First-principles data

Tl2PtI6 (P21/c, #14)
functional: PBE
volume: 40 Å³/atom

Rb2AgVSe4 (Fddd, #70)
functional: PBE
volume: 45 Å³/atom

KAsF6 (Fm-3m, #225)
functional: PBE
volume: 22 Å³/atom
experiment: KAsF6 (R-3): volume 14.17 Å³/atom (291 K, diffraction)

Mg2NiSi (P63/mmc, #194)
functional: r2SCAN
volume: 16 Å³/atom

MnFe2As3 (P63/mcm, #193)
functional: PBE
volume: 15 Å³/atom

CH3B3O3 (I212121, #24)
functional: PBE
volume: 20 Å³/atom

Fe3O2(PO4)(OH) (P1)
functional: r2SCAN+U+rVV10
volume: 11 Å³/atom

NaVTeO6 (P1, #1), non-spin-polarized
functional: r2SCAN
volume: 14 Å³/atom